First-principles data

At the HSE06@PBE level, SnGe2SiO8 [Pmmm] shows a calculated maximum gap around the Fermi energy of 2.968 eV and a calculated HOMO-LUMO energy gap ΔEHL of 2.968 eV.

According to r²SCAN, Ag substituting for Pt in Pt [Fm-3m] (1 in 27) has a substitutional energy of 0.1 eV.

At the rSCAN level, rhombohedral magnesium zinc hafnium oxide (MgZnHf2O6) [R3, rhombohedral] (remark: doubtful: it includes the strain energy of another functional's geometry) shows a ΔH_mix relative to ZnHfO3 (R3c) and MgHfO3 (R3c) of 0.692 meV per atom.

According to PBEsol, trigonal BaTlSiH [P3m1, trigonal] has a V/N of 23 Å^3/atom.

According to AM05, a (010) slab of monoclinic vanadium molybdenum hydride (VMoH) [Cm, monoclinic] (7.9 Å slab) has a work function Φ of 3.5 eV.

According to PBE+D3(BJ), cubic CdTe has a V/N of 35 Å^3/atom. Experiment gives it a volume of 34.01 Å³/atom (diffraction).

According to PBE, a neutral vacancy on the Cu sublattice in tetragonal copper oxide (CuO) [P42/mmc, tetragonal] (32-atom supercell) has an electronic DOS in a window of about ±0.4 eV centered on the Fermi energy of 0.532 states/eV per atom.

According to r²SCAN, a neutral W vacancy (next to 8 W) in NbW4 [I4/mmm] (25-atom cell) has an electronic DOS in a window of about ±0.4 eV centered on the Fermi energy of 0.538 states/eV per atom.